DFT results

FeAlGe (No. 131), Cu substituting for Fe, 1 out of 8
functional: hybrid DFT (HSE06)
ΔE_sub: -0.62 eV

Ag2HgI4 (No. 82), neutral I vacancy defect, 35 atoms per supercell
functional: hybrid DFT (HSE06)
theoretical widest band gap in the vicinity of the Fermi level: 1.148 eV
total spin moment per cell: 1 Bohr magnetons
highest spin magnetic moment among all atomic sites: 0.234 Bohr magnetons
observed: Ag2HgI4 (I-4): band gap 2.45 eV (nanostructure, diffuse reflectance)

Ni3In (P63/mmc), (0001) surface, 4.2 Å film
functional: DFT (r2SCAN)
E_surf: 1.50 J m-2

Ca3AgIn2 (P4/mmm), (110) surface, 13.1 Å film
functional: PET-OMAD-S (machine-learned potential)
E_surf: 0.58 J m-2

alpha-quartz SiO2
functional: hybrid DFT (HSE06)
formation energy from the elements: -2.97 eV/atom
observed: formation enthalpy -911 kJ/mol (α quartz, 298.15 K)

Ba2Nb5O9 (No. 123), Lu substituting for Ba, 1 out of 4
functional: DFT (r2SCAN)
a-axis lattice constant: 4.184 Å
lattice parameter c: 12.11 Å
average bond length at the dopant site (12 nearest neighbors): 2.852 Å
relative variation of the volume per atom: -0.837 %

Ni2Ge3O8 (C2/m)
functional: rigid-ion Morse (force field)
G_VRH: 66.63 GPa
Young's modulus (Voigt–Reuss–Hill average): 176.5 GPa
ν (Hill average): 0.324
isotropic aggregate VP: 6.721 km/s
polycrystalline transverse sound velocity: 3.427 km/s
ΘD (elastic): 523.2 K

NiCu(001) surface (No. 12), 11.5 Å thick film
functional: PET-OMat-S (machine-learned potential)
E_surf: 2.17 J m-2

CaIrFeGe2(100) surface (No. 119), 4.1 Å thick film
functional: DFT (PBEsol)
vacuum work function: 4.02 eV

Ca2Pt4Al3Si (No. 115), neutral antisite Al on the Pt sublattice (site 1 of 3), pure-element reservoirs, 30-atom supercell
functional: DFT (r2SCAN)
energy of formation: 1.75 eV

Zn3CdGa2N2O4 (No. 1)
functional: DFT (r2SCAN)
harmonic average of the effective mass of holes over crystal directions: 0.521 m_e
Zn2GaNO2–Cd2GaNO2 mixing energy (Cmc21 endmembers as reference): 8.846 meV/atom

Ta2CSe2 (No. 12)
functional: r²SCAN+D3(BJ)
a-axis lattice constant: 5.751 Å
b: 3.320 Å
lattice parameter c: 9.247 Å
mass density: 10.22 g/cm^3
average nearest-neighbour interatomic distance: 2.383 Å
mean Ta–neighbor distance (3 nearest neighbors): 2.234 Å

delta-Pd2Al3(11-20) surface (No. 164), 4.2 Å thick film
functional: DFT (r2SCAN)
electronic DOS in a window of about ±0.2 eV centered on the Fermi energy: 0.589 states/eV per atom

Ca3Al2Ge4(110) surface (No. 12), 7.7 Å thick film
functional: BLYP
remark: doubtful: it includes the strain energy of another functional's geometry
E_surf: 0.58 J m-2

Ti2Ga(001) surface (No. 63), 4.5 Å thick film
functional: DFT (LDA)
vacuum work function: 4.49 eV

Ta3Ni (No. 223), neutral N at an interstitial site, in the nickel-rich limit, using a cell of 32 atoms
functional: DFT (LDA)
remark: doubtful: it includes the strain energy of another functional's geometry
energy of formation: -1.47 eV